{"formula": "MgCdHg2S4", "sg": "P3m1", "xc": "DFT (r2SCAN)", "hole effective mass mh* harmonically averaged over directions [m0]": 0.270}
{"formula": "C15H15N3O2", "sg": "P-1", "case": "2 GPa", "xc": "PBEsol+D3(BJ)", "hole effective mass mh* harmonically averaged over directions [m0]": 2.390}
{"formula": "CI2Se4", "sg": "Pna21", "case": "at 6 GPa", "xc": "vdW-DF3-opt1", "hole effective mass mh* harmonically averaged over directions [m0]": 1.607}
{"formula": "YAlO2S", "sg": "P4mm", "xc": "DFT (LDA)", "remark": "doubtful", "hole effective mass mh* harmonically averaged over directions [m0]": 0.758}
{"formula": "Y2SSe2", "sg": "C2/m", "xc": "DFT-PBEsol", "hole effective mass mh* harmonically averaged over directions [m0]": 0.515}
{"formula": "Au2CdSiS3Se", "sg": "Cm", "xc": "PBEsol+D3(BJ)", "hole effective mass mh* harmonically averaged over directions [m0]": 0.382}
{"formula": "Ba4SrO5", "sg": "I4/m", "xc": "rSCAN", "hole effective mass mh* harmonically averaged over directions [m0]": 0.989}
{"formula": "FeSi2", "sg": "Cmce", "case": "-1.5% biaxial strain in the (100) plane", "measured": "unstrained FeSi2 (Cmce): hole mass = 0.9 m_e (multi-band fit to Udono's measured conductivity)", "xc": "TASK", "hole effective mass mh* harmonically averaged over directions [m0]": 0.906}
{"formula": "Sr3Ta2O8", "sg": "R-3m", "case": "+1% uniaxial strain parallel to [1-100]", "xc": "DFT (r2SCAN)", "remark": "doubtful", "hole effective mass mh* harmonically averaged over directions [m0]": 2.267}
{"formula": "SiSe2 (silicon(IV) selenide)", "sg": "P-3m1", "case": "(0001) plane strained biaxially by +2.25%, remaining dimensions unchanged", "xc": "TASK", "hole effective mass mh* harmonically averaged over directions [m0]": 0.490}
{"formula": "Li2BaSiO4 (barium lithium orthosilicate)", "sg": "I-42m", "case": "biaxially strained by -1% in the (100) plane", "xc": "DFT-PBEsol", "remark": "doubtful", "hole effective mass mh* harmonically averaged over directions [m0]": 1.160}
{"formula": "O1-NiO2", "sg": "P-3m1", "case": "+1.12% shear strain between [11-20] and [1-100]", "xc": "r2SCAN+rVV10", "remark": "doubtful", "hole effective mass mh* harmonically averaged over directions [m0]": 3.540}